* silver magnesium oxide Ag$_{2}$MgO$_{4}$ (I4$_{1}$/amd): r2SCAN+U+rVV10 volume per atom 13.1 Å^3/atom
* KCaP3O9 (P-6c2): r2SCAN meta-GGA volume per atom 15.0 Å^3/atom [experimental value: volume 14.88 Å³/atom (293 K, diffraction)]